Simulation summary

## Sr5Ge2N6 (space group C2/m)
DFT-r2SCAN results
formation energy: -0.77 eV per atom

## CuAgB2Se4 (space group P2221)
DFT-r2SCAN results
lattice thermal conductivity in its best direction at 300 K by the Boltzmann equation in r2SCAN: 1.02 W/(m K)

## BaLi2SiTe4 (space group I-42m)
r2SCAN+rVV10 results
volume: 31.2 Å³ per atom

## AgGa3 (space group Pm-3m), (210) surface
DFT-r2SCAN results
work function: 4.25 eV

## Co2CaO4 (space group Fd-3m)
DFT-r2SCAN results
magnetic moment: 0.00 μB per atom

## Hf5Zn5Lu2F36 (space group P-1)
PBE0 results
volume: 18.3 Å³ per atom

## Nb5SiBi2 (space group I4/mcm)
DFT-r2SCAN results
volume: 18.9 Å³ per atom

## ZnCo7B4 (space group Cmmm)
DFT-r2SCAN results
shear modulus: 119 GPa
Young's modulus: 308 GPa

## Re4W3Al4NaO27 (space group Pc)
DFT-r2SCAN results
mean absorption of a small sphere in water from 400 to 700 nm: 11.1 μm² per μm³

## nickel chlorate (space group P21/c)
DFT-HSE06 results
remark: without scattering by spins
lattice thermal conductivity along a at 300 K by the Boltzmann equation in HSE06: 2.71 W/(m K)
lattice thermal conductivity along b at 300 K by the Boltzmann equation in HSE06: 1.34 W/(m K)
lattice thermal conductivity along c at 300 K by the Boltzmann equation in HSE06: 1.95 W/(m K)
mean lattice thermal conductivity with one isotope of each element at 300 K by the Boltzmann equation in HSE06: 2.00 W/(m K)
lattice thermal conductivity in its best direction at 300 K by the Boltzmann equation in HSE06: 2.74 W/(m K)

## Ni2Be6Si (space group I41/amd)
DFT-r2SCAN results
density: 4.35 g/cm³
energy above competing phases: 40 meV/atom
cohesive energy: 4.34 eV/atom
states at Fermi level: 0.15 per eV per atom

## HfCeAsO6 (space group P312)
DFT-r2SCAN results
formation energy: -2.82 eV per atom

## NF3 (space group P-3)
a learned potential, harmonic, on a structure that the potential relaxed and DFT didn't results
lowest optical phonon at Γ (negative if imaginary) by a learned potential: 27 cm⁻¹
highest phonon at Γ without the LO shift by a learned potential: 1053 cm⁻¹
lowest phonon among the waves that double the cell (negative if imaginary) by a learned potential: -37 cm⁻¹
most imaginary phonon (negative, or 0 if there is none) by a learned potential: -37 cm⁻¹
top of the phonon spectrum by a learned potential: 1060 cm⁻¹

## InIr6HfB (space group F-43m)
DFT-PBEsol results
magnetic moment: 0.00 μB per atom

## LaAl2N3 (space group Cmc21)
DFT-r2SCAN results
bulk modulus: 159 GPa

## GaBeB (space group F-43m)
DFT-r2SCAN results
shear modulus: 116 GPa
Young's modulus: 275 GPa

## Al5ZnMg5CsTe14 (space group P1)
DFT-r2SCAN results
energy above competing phases: -2 meV/atom

## 3R-calcium disilicide
DFT-r2SCAN results
volume: 22.4 Å³ per atom
observed: CaSi2 (P-3m1): volume 22.25 Å³/atom (diffraction)

## α-hafnium
DFT-r2SCAN results
magnetic moment: 0.00 μB per atom

## ordered ZnSe0.5S0.5 (space group P-4m2)
DD-RSH-CAM with spin-orbit coupling results
theoretical band gap: 3.28 eV

## Al5Rh(BO3)6 (space group P-3)
DFT-r2SCAN results
bulk modulus: 227 GPa

## GaCdCs3O4 (space group P212121), temperature: 300, mass of: Cs, mass: 39.1
Boltzmann equation in r2SCAN, with Cs's mass set to 39.1 results
share of the lattice thermal conductivity that is tunnelling between modes at 300 K by the Boltzmann equation in r2SCAN, with one element's mass changed: 43.95 %
share of the heat-carrying phonons' scattering that is by four-phonon collisions at 300 K by the Boltzmann equation in r2SCAN, with one element's mass changed: 19.5 %
free path beyond which half of the heat is carried at 300 K by the Boltzmann equation in r2SCAN, with one element's mass changed: 5.6 nm
lattice thermal conductivity along a at 300 K by the Boltzmann equation in r2SCAN, with one element's mass changed: 0.69 W/(m K)
lattice thermal conductivity along b at 300 K by the Boltzmann equation in r2SCAN, with one element's mass changed: 1.28 W/(m K)
lattice thermal conductivity along c at 300 K by the Boltzmann equation in r2SCAN, with one element's mass changed: 0.62 W/(m K)

## Be2Ni2P (0001) (space group P3m1), spin-paired calculation
DFT-r2SCAN results
surface energy: 1.71 J/m²

## antimony pentoxide (space group C2/c)
DFT-r2SCAN results
density: 6.63 g/cm³
energy above competing phases: -121 meV/atom
cohesive energy: 4.13 eV/atom
observed: density 6.7 g/cm³, cohesive energy 4.2 eV per atom